Simulation summary

TlPbI3 [Pm-3m, #221] was studied in PET-OMAD-S (machine-learned potential) (remark: without LO-TO splitting), where its highest zone-center phonon equals 92 cm-1.
ordered AlSb0.25As0.75 [P-43m, #215] (+1.5% biaxial strain in the (001) plane) was studied in DFT-PBE (remark: without LO-TO splitting), where its highest zone-center phonon equals 371 cm-1.
Cd2SnCuO4 [Pmm2, #25] was studied in DFT-PBEsol, where its largest spin moment on one atom equals 0.513 μB.
cuprite Cu2O (+2.4% biaxial strain in the (001) plane) was studied in AM05, where its volume equals 12.7 Å³/atom. As measured, unstrained Cu2O (Pn-3m) has a volume of 12.97 Å³/atom (diffraction).
ZnSc2SiO6 [I4/m, #87] was studied in HSE06+D3(BJ), where its calculated band gap equals 3.80 eV.
Within DFT-PBE, SiO2 [P6222] (+0.8% biaxial strain in the (10-10) plane) is found to have a volume of 14.1 Å³/atom. As measured, unstrained SiO2 (P6222) has a volume of 13.23 Å³/atom (diffraction).
Within DFT (r2SCAN), wurtzite ZnO [P63mc] (at 4 GPa) is found to have a calculated smallest direct gap of 1.266 eV. In the lab, ZnO (P63mc) at ambient pressure shows a band gap of 3.35 eV (300 K).
In3Al3P2Sb4 [P3m1] (at 1 GPa) was studied in MACE-MPA-0 (machine-learned potential), where its volume equals 28.9 Å³/atom.
Within DFT (LDA), anatase-type ZrO2 is found to have a volume of 14.0 Å³/atom. As measured, ZrO2 (P21/c) has a volume of 11.72 Å³/atom (diffraction).
Within LAK, AgNi2Al [F-43m, #216] (at 3 GPa) is found to have a volume of 13.2 Å³/atom.
Within DFT (LDA), Nb2SSe3 [P3m1] is found to have a calculated band gap of 0.00 eV.
Within DFT (r2SCAN), AgCu2Sn [F-43m] is found to have a formation energy of 0.16 eV/atom.
wurtzite CdS [P63mc, #186] (+0.75% biaxial strain in the (0001) plane) was studied in Stillinger-Weber (force field), where its volume equals 25.1 Å³/atom. As measured, unstrained CdS (P63mc) has a volume of 25.12 Å³/atom (diffraction).
ordered Zr0.5Ti0.5O2 [Pmn21, #31] (-2% biaxial strain in the (001) plane) was studied in DFT-PBEsol, where its hole mass (harmonic mean over directions) equals 3.563 m_e, its energy relative to the unstrained cell equals 1.722 meV/atom and its mean in-plane stress, positive in tension equals -0.624 GPa.
Within revPBE, Sc2Ru3Pd3C2 [P-4m2, #115] is found to have a volume of 14.2 Å³/atom.
Within DFT-PBE, Zr2VMo3 [P63/mmc, #194] is found to have a lattice constant a of 5.355 Å and a lattice constant c of 8.642 Å.
Within DFT-PBEsol, SmB3O6 [C2/c, #15] is found to have a magnetic moment of 0.50 μB/atom.
CsGe [Cmcm, #63] was studied in DFT-PBEsol, where its lattice constant a equals 5.622 Å, its lattice constant b equals 13.45 Å, its lattice constant c equals 4.032 Å, its density equals 4.477 g/cm³ and its mean distance to the nearest neighbour equals 3.084 Å. As measured, CsGe (cubic, P-43n) has a density of 4.28 g/cm³.
A sheet of PtS2 was studied in PBE+SOC, where its electron effective mass equals 0.40 m_e.
Sb2SeTe2 [R3m, #160] (+2% uniaxial strain along [11-20]) was studied in PBE+D3(BJ), where its energy relative to the unstrained cell equals 1.937 meV/atom and its uniaxial stress, positive in tension equals 1.048 GPa.
Within MACE-MPA-0 (machine-learned potential), BAlAs2 [P-3m1, #164] (remark: without LO-TO splitting) is found to have a highest zone-center phonon of 225 cm-1.
Within DFT-PBE, Sn2ScTaO6 [P4/mmm, #123] is found to have an electron effective mass of 0.25 m_e.
Within PET-OMat-S (machine-learned potential), HfZrNb2Si4 [Pmmm, #47] (at 9 GPa) is found to have a volume of 16.0 Å³/atom.
Within DFT-PBEsol, CsLiNiF6 [F-43m, #216] (remark: without LO-TO splitting) is found to have a highest zone-center phonon of 634 cm-1.
Within DFT-PBEsol, a sheet of TaWS4 (+1.5% uniaxial strain in its plane, at right angles to a shortest lattice vector, other dimensions held) is found to have a work function of 5.89 eV.
In2Sn [Fm-3m, #225] was studied in DFT-PBEsol, where its volume equals 29.6 Å³/atom.
ordered HgS0.5Te0.5 [P-4m2, #115] (on the lattice of Cd2STe) was studied in PBE+D3 (remark: without LO-TO splitting), where its highest zone-center phonon equals 216 cm-1.
Within DFT (r2SCAN), NaCl-type SnAs is found to have a volume of 23.7 Å³/atom.
WPt [Pmma, #51] was studied in SevenNet-l3i5 (machine-learned potential), where its shear modulus (Hill average) equals 73.47 GPa, its Young's modulus (Hill average) equals 203.5 GPa, its Poisson's ratio (Hill average) equals 0.385, its longitudinal speed of sound in a polycrystal equals 4.409 km/s, its transverse speed of sound in a polycrystal equals 1.906 km/s and its elastic Debye temperature equals 256.8 K.
InGa3Te2Se2 [P3m1, #156] was studied in HSE06@PBE (remark: doubtful: the step to a band edge, which was taken from another method's bands, may not hold here), where its calculated band gap equals 0.00 eV.
TaC [P63/mmc] was studied in DFT (LDA), where its density of states within about 0.2 eV of the Fermi level equals 0.412 states/eV per atom and its mean Fermi velocity equals 6.476 10⁵ m/s.
FeNi7 [Cmmm, #65] (-2.4% uniaxial strain along [001]) was studied in DFT-PBEsol, where its longest distance from Fe to its first shell of neighbours equals 2.460 Å and its mean transverse strain equals 0.683 %.